CoSi (cobalt monosilicide) (space group Pm-3m, no. 221) (using the OsSi cell parameters) was studied in DFT-PBEsol, where its net magnetic moment μ equals 0.39 μB/atom.
ZnSnBi2 (space group R3m, no. 160) was studied in PET-MAD-S 1.6 (machine-learned potential), where its formation energy per atom equals 0.05 eV atom⁻¹.
Within PET-OMat-S (machine-learned potential), Pd2Ir2GeSi3 (space group Pm, no. 6) is found to have a lowest optical-branch frequency at the BZ center (negative for an imaginary mode) of 81.39 cm⁻¹.
Within DFT-r2SCAN, GeSi2N4 (space group Pm, no. 6) (pressure: 20 GPa) is found to have an average high-frequency dielectric constant of 4.184.
Within DFT-PBE, CrFeO3 (space group R32, no. 155) is found to have an average volume per atom of 10.0 A^3/atom.
VPtNi (space group Imm2, no. 44) ([100] axis strained uniaxially by +1%) was studied in DFT (LDA), where its computed band gap equals 0.00 eV.
Within DFT-r2SCAN, Li3MgNi4O8 (space group R-3m) is found to have a net magnetic moment μ of 0.31 μB/atom.
HfWVC3 (space group P-3m1, no. 164) (pressure: 5 GPa) was studied in DFT-PBEsol, where its N(E) within ~0.4 eV of E_F equals 0.424 states/eV per atom.
Within PET-OMat-S+D3(BJ) (machine-learned potential), Al2SeS (space group P-6m2) is found to have a bulk modulus of 32 GPa.
Ta3Si5 (space group P4/mmm, no. 123) (using the Ta3Ge5 cell parameters) was studied in PW91, where its N(E) within ~0.2 eV of E_F equals 0.797 states/eV per atom.
Within DFT-r2SCAN, ZrHf3C3Sn (space group P3m1, no. 156) (pressure: 6 GPa) is found to have a computed band gap of 0.00 eV.
BAl2N3 (space group I-4m2) was studied in revPBE, where its average volume per atom equals 9.2 A^3/atom.
TiCrN2 (space group P2/m, no. 10) (strained +4.5% in shear between [001] and [010]) was studied in DFT-PBEsol, where its N(E) within ~0.4 eV of E_F equals 0.435 states/eV per atom, its spin polarization around the Fermi energy equals 1.86 %, its maximum atom-resolved spin moment equals 2.203 μB, its energy relative to the unstrained structure equals 11.72 meV per atom and its shear stress τ equals 9.399 GPa.
Within DFT-r2SCAN, SrCr3O6 (space group C2/m, no. 12) is found to have a net magnetic moment μ of 0.80 μB/atom.
Within DFT-PBEsol, B2 YZn is found to have an average volume per atom of 21.8 A^3/atom. When it is measured, the volume is 22.56 Å³/atom (diffraction).
Within DFT (LDA), BaZn2As2 (space group Pnma, no. 62) ([100] axis strained uniaxially by +3%) is found to have a computed band gap of 0.19 eV. As measured, unstrained BaZn2As2 (tetragonal ThCr2Si2-type (beta), I4/mmm) has a band gap of 0.23 eV (ceramic, four-probe dc conductivity).
Within DFT-PBE, LiCrAsBr (space group P3m1, no. 156) is found to have a computed band gap of 0.49 eV.
Within vdW-DF, LiV2O4 (space group P2/m) is found to have an average volume per atom of 10.8 A^3/atom. In experiments on LiV2O4 (Fd-3m), the volume is 10.00 Å³/atom (295 K, diffraction).
Within DFT-PBEsol, NaHV2O6 (space group R3, no. 146) (remark: doubtful) is found to have a direction-averaged hole mass m_h (harmonic mean) of 3.508 mₑ.
TiTaSi2 (space group P4/mmm, no. 123) was studied in DFT (LDA), where its formation energy per atom equals -0.31 eV atom⁻¹.
Within MS2, a freestanding sheet of CrCl3 (chromium(III) chloride) (in-plane ε_xx = ε_yy = +3%) is found to have an ionization energy of 7.40 eV.
Within rSCAN, Sr2AlNbO6 (strontium aluminum niobate) (space group P4/mmm, no. 123) is found to have a direction-averaged hole mass m_h (harmonic mean) of 1.274 mₑ.
Within DFT-r2SCAN, a freestanding sheet of W3S4Se2 (in-plane ε_xx = ε_yy = -1.2%) is found to have a computed E_g (direct) of 2.010 eV.
LiY2Zn8In (space group Pmmm, no. 47) was studied in PET-MAD-S 1.6 (machine-learned potential), where its bulk modulus equals 69 GPa.
Within SevenNet-0 (machine-learned potential), TiV2NbO8 (space group Immm, no. 71) (strained +1.5% in shear between [100] and [001]) is found to have an energy relative to the unstrained structure of 0.520 meV per atom and a shear stress τ of 1.007 GPa.
rock-salt MgSe (space group Fm-3m) was studied in vdW-DF-cx, where its arithmetic mean of the Voigt and Reuss shear moduli equals 46.29 GPa, its E_Hill equals 112.1 GPa, its E − E_WZ equals -78.88 meV per atom, its ν_VRH equals 0.211 and its polycrystalline longitudinal elastic wave velocity v_l equals 5.562 km s⁻¹.
Within DFT-PBEsol, CrAlB3 (space group Cm) (-3% biaxial strain in the (001) plane) is found to have a length of lattice vector a of 7.092 Å, a b-axis length of 2.852 Å, a unit-cell edge length c of 4.746 Å, a density ρ of 4.345 g/cm³, an average nearest-neighbor distance ⟨d_NN⟩ of 1.904 Å and a d_min(Al–first shell) of 2.174 Å.
CoNiSi (space group P63/mmc, no. 194) (using the PdNiSi cell parameters) was studied in revPBE, where its net magnetic moment μ equals 0.37 μB/atom.
Within PBE+D3, CdS (cadmium sulfide) (space group P63/mmc, no. 194) is found to have an average volume per atom of 20.4 A^3/atom. As measured, CdS (F-43m) has a volume of 24.81 Å³/atom (diffraction).
ordered Cd0.5Zn0.5Te (space group P3m1, no. 156) (+1.5% biaxial strain parallel to (0001)) was studied in DFT-PBE (remark: without LO-TO splitting), where its highest phonon wavenumber at q = 0 (without LO–TO splitting) equals 163 cm⁻¹.
Within GFN1-xTB (tight binding), WMo3S5Se3 (space group Cm) (-0.75% biaxial strain in the (100) plane) (remark: doubtful: it relaxed to a cell whose proportions differ from the given one's by over 8%) is found to have an energy relative to the unstrained structure of 1.202 meV per atom and an average in-plane stress (tensile positive) of -1.417 GPa.
Within PET-OMat-S (machine-learned potential), HfAg5Sn2 (space group Pmm2, no. 25) (-1% biaxial strain parallel to (100)) is found to have an energy relative to the unstrained structure of 1.634 meV per atom and an average in-plane stress (tensile positive) of -1.349 GPa.